compound, space group, system, theory, remark, result, lab value
Sc4In3N7, I4/mmm, -, HSE06, -, calculated smallest direct gap 1.672 eV, -
Mg7S2Se2Te3, "R3m, No. 160", "under biaxial strain of -2.25% in the (11-20) plane, other dimensions fixed", HSE06, -, "calculated smallest direct gap 2.388 eV; energy relative to the unstrained cell 9.771 meV/atom; mean in-plane stress, positive in tension -2.549 GPa", -
O5P2, "P63/mmc, No. 194", -, revM06, -, calculated band gap 5.2 eV, O5P2 (amorphous): optical gap = 8.6 eV (UV absorption edge)
MoPd4, "I4/m, No. 87", -, MEAM (force field), without LO-TO splitting, highest zone-center phonon frequency 224 cm⁻¹, -
Al3Co3CuW, "P4mm, No. 99", -, HSE06, -, net magnetic moment 0.7 μB per atom, -
C7H5NO5, "P-1, No. 2", -, vdW-DF-cx, doubtful: it includes the strain energy of another functional's geometry, formation energy -0.4 eV per atom, -
Al3Ca2MgNi4, "P-4m2, No. 115", +0.8% strain applied along the [001] axis, WC, -, calculated band gap 0.0 eV, -
ramsdellite O2Ti, -, +1.5% strain applied along the [010] axis, GFN1-xTB (tight binding), -, "hole mass (harmonic mean over directions) 1.185 m_e; energy relative to the unstrained cell 1.720 meV/atom; uniaxial stress, positive in tension 3.723 GPa", "unstrained O2Ti (anatase, I41/amd): hole mass = 0.8 m_e"
AsGa2In3P4, "I-4m2, No. 119", -, MVS, -, calculated smallest direct gap 1.828 eV, -
tetragonal perovskite O3RuSr, "I4/mcm, No. 140", +1.2% isotropic strain within the (100) plane, PBEsol, -, volume 12 Å³ per atom, unstrained O3RuSr (Pnma): volume = 12.08 Å³/atom (diffraction)
AuRhSe2, "P63/mmc, No. 194", +2.25% shear deformation between [0001] and [11-20], HSE06, -, calculated band gap 0.9 eV, -
Pd4Cu3Pb, I4/mmm, -, PBEsol, -, volume 14 Å³ per atom, -
AsW, "I41md, No. 109", fixed WP cell, r2SCAN, -, density of states within about 0.2 eV of the Fermi level 0.513 states/eV per atom; mean Fermi velocity 4.842 10⁵ m/s, -
Se5SnZn4, "I4/mmm, No. 139", -, PBEsol, -, volume 20 Å³ per atom, -
Ag2CuNi5Ru4, "Cm, No. 8", "Cm ordering, 33% unlike pairs", PBEsol, -, net magnetic moment 0.2 μB per atom, -
CsScSe2, "C2/c, No. 15", -, WC, -, calculated smallest direct gap 2.067 eV, -
HgGaSe2, I4/mcm, at 6 GPa, r2SCAN, doubtful, lattice constant c 6.166 Å; shortest distance from Hg to its first shell of neighbours 3.083 Å, -
AlGa5N3P3, "P3m1, No. 156", -, PBEsol+D3, doubtful: it includes the strain energy of another functional's geometry, formation energy -0.3 eV per atom, -
MnNi7, "Cmmm, No. 65", fixed MnPd7 cell, WC, -, density of states within about 0.2 eV of the Fermi level 1.656 states/eV per atom; spin polarisation near the Fermi level -76.03 %; largest spin moment on one atom 3.702 μB, -
FeMnNi3Pd2Pt, "Pm, No. 6", pressurized to 1.5 GPa, PET-OMat-S (machine-learned potential), -, volume 13 Å³ per atom, -
Ca2SnGeO6, I4/m, -, evGW@r2SCAN, -, onset of strong absorption (10 per μm) 6.024 eV; reflectance at 589 nm 8.724 %; refractive index at 589 nm 1.838; extinction coefficient at 589 nm 0.000; refractive index at 193 nm 2.131; extinction coefficient at 193 nm 0.217, -
Al3Cr4Hf, "P4/mmm, No. 123", -, PET-OMat-S (machine-learned potential), -, shear modulus (Hill average) 66.64 GPa; Young's modulus (Hill average) 166.9 GPa; elastic constant C11 166.4 GPa; elastic constant C12 104.8 GPa; elastic constant C13 71.77 GPa; elastic constant C33 180.8 GPa, -
In3Ni2, "P-3m1, No. 164", -, v2-sregTM, -, calculated band gap 0.0 eV, -
Ba3O2P2Te6, "P-3m1, No. 164", -, MACE-MPA-0 (machine-learned potential), -, lowest optical phonon at the zone centre (negative if imaginary) -27.58 cm⁻¹, -
Ge5Se7Sn2, "R-3m, No. 166", -1.5% isotropic strain within the (0001) plane, PBEsol, -, volume 22 Å³ per atom, -
MgPPt5, "P4/mmm, No. 123", -, MS-B86bl, -, formation energy -0.6 eV per atom, -
Br2H2Hf2OTe, "Pm, No. 6", -, r2SCAN+D3(BJ), -, onset of strong absorption (10 per μm) 2.279 eV; reflectance at 589 nm 24.32 %; refractive index at 589 nm 2.928; extinction coefficient at 589 nm 0.215; refractive index at 193 nm 2.079; extinction coefficient at 193 nm 1.708, -
CCaFO3Rb, "P-6m2, No. 187", -, r2SCAN, -, density 3.230 g/cm³; mean distance to the nearest neighbour 1.799 Å; lattice constant a 5.143 Å; lattice constant c 4.591 Å; mean distance from the Ca site to its 8 nearest neighbours 2.508 Å, -
Ag2CuIn2Ni, "P3m1, No. 156", -3% isotropic strain within the (0001) plane, MACE-MPA-0 (machine-learned potential), -, "energy relative to the unstrained cell 16.32 meV/atom; mean in-plane stress, positive in tension -5.008 GPa", -
CoGe3Ni3Zr2, "Amm2, No. 38", "under biaxial strain of +2% in the (001) plane, other dimensions fixed", HSE06, -, "density of states within about 0.2 eV of the Fermi level 0.437 states/eV per atom; energy relative to the unstrained cell 14.26 meV/atom; mean in-plane stress, positive in tension 7.741 GPa", -
IrNiPtSi3, "Pmm2, No. 25", -, PET-OMat-S (machine-learned potential), -, formation energy -0.4 eV per atom, -
Al3As4Ga4Sb3, "Imm2, No. 44", -, PBEsol, doubtful: the gap is so narrow that the bands may be inverted, mean electron effective mass 0.04 electron masses, -